{"formula": "WMoS₂Se₂", "sg": "P6̄m2, No. 187", "xc": "GFN1-xTB (tight binding)", "remark": "doubtful: it relaxed to a cell whose proportions differ from the given one's by over 8%", "calculated band gap [eV]": 1.35, "experiment": "WMoS2Se2 (alloy, P63/mmc): optical gap = 1.74 eV (nanostructure, UV-Vis absorbance)"}
{"formula": "MoN", "sg": "P6₃/mmc, No. 194", "case": "+0.75% uniaxial deformation along [0001]", "xc": "MS2", "volume [Å³/atom]": 10.0, "experiment": "unstrained MoN (P63mc): volume = 10.01 Å³/atom (diffraction)"}
{"formula": "CsAuCuTe₂", "sg": "Cmme, No. 67", "xc": "DFT-HSE06", "remark": "doubtful: it relaxed to a cell whose proportions differ from the given one's by over 8%", "formation energy [eV/atom]": -0.48}
{"formula": "stannite Cu₂CdSnSe₄", "sg": "I4̄2m, No. 121", "xc": "vdW-DF-cx", "remark": "without LO-TO splitting", "highest zone-center phonon frequency [cm-1]": 223}